Compound  Symmetry  System  Functional  Remark  Volume [Å³ per atom]  expt.
Ag5Li3 intermetallic  P4/mmm, #123  (110)-plane biaxial strain: +1%  optB88-vdW  -  17.8  -
C7H6P2  P21, #4  -  HSE06+D3  -  12.3  -
Ba2ZnN2 (barium zinc nitride)  I4/mmm, #139  -  DFT (PBEsol)  -  21.9  volume 22.51 Å³/atom (diffraction)
FrKScAgCl6  F-43m  -  TM  -  27.6  -
Au8In intermetallic  I4/mmm, #139  -0.75% uniaxial strain parallel to [110]  DFT (PBEsol)  -  17.4  -
Al6N2P3As  P3m1, #156  at 2 GPa  MACE-MPA-0+D3(BJ) (machine-learned potential)  -  16.7  -
Ba2SrBr6 (barium strontium bromide)  P-62m, #189  -  HSE06 hybrid DFT  -  32.8  -
TaCr2C2 (tantalum chromium carbide)  R-3m, #166  -  optPBE-vdW  -  10.7  -
Ga4P3As  R3m, #160  -  DFT (PBEsol)  -  20.7  -
SrAu5Zn intermetallic  I-4m2, #119  -  r2SCAN meta-GGA  -  19.7  -
TiAu4 intermetallic  I4/m, #87  (001)-plane biaxial strain: -1%  DFT (PBEsol)  -  16.5  -
Mo3VS8  P-6m2  -0.75% biaxial strain in the (0001) plane  vdW-DF2  -  19.9  -
CrAg3Se4 (chromium silver selenide)  P-43m, #215  -  MACE-MPA-0 (machine-learned potential)  -  32.2  -
HfPtGe (hafnium platinum germanide)  Pnma, #62  (010)-plane biaxial strain: +1.5%  r2SCAN meta-GGA  -  17.0  -
Pt3Mn4 intermetallic  R3, #146  -  HSE06 hybrid DFT  not the ground state  16.1  -
anti-La2O3-type Mg3N2  -  (11-20)-plane biaxial strain: +1.5%  BLYP  -  12.2  -
MgY2Ni4Sn3 intermetallic  P-4m2, #115  -  DFT (PBEsol)  -  18.5  -
Y2Pd5PtSi  Cm  -  DFT (PBEsol)  -  17.1  -
Co3Pt5 intermetallic  Cmmm, #65  ferromagnetic configuration  SOGGA11  -  14.0  -
double perovskite Ba2CdWO6  Fm-3m  at 3 GPa  DFT (PBEsol)  -  14.2  -
Ti3Ru3IrPt2Sn3  Imm2  -  r2SCAN meta-GGA  -  15.8  -
SrCoPdO6  P-31c  -  BEEF-vdW  -  13.7  -
CaMn2O3 (calcium manganese oxide)  Immm, #71  -  r2SCAN meta-GGA  -  11.9  -
PbGe3Si14C2  Pm  -2% biaxial strain in the (100) plane  DFT (PBEsol)  -  18.9  -
Hf3IrAu2Al3 intermetallic  P-62m, #189  at 4 GPa  MS0  -  17.1  -
Co4Pd5PtNi2 intermetallic  P1, #1  P1 ordering, 25% unlike pairs  DFT (PBEsol)  -  12.8  -
hcp Fe  -  -  WC  -  9.9  Fe (Im-3m): volume 11.73 Å³/atom (diffraction)
Sc2In2GaN5 (scandium indium gallium nitride)  R-3m, #166  -  AM05  -  11.4  -
Cu5Al2 intermetallic  I4/mmm, #139  at 2.5 GPa  LAK  -  12.5  -
K2Li2TiSe4  C222  -  HSE06 hybrid DFT  -  27.5  -
W9Cu intermetallic  Cmmm, #65  -  PET-OMat-S (machine-learned potential)  -  15.8  -
Na2AgTl3S6 (sodium silver thallium sulfide)  C2/m, #12  (001)-plane biaxial strain: +0.75%  DFT (PBEsol)  -  21.3  -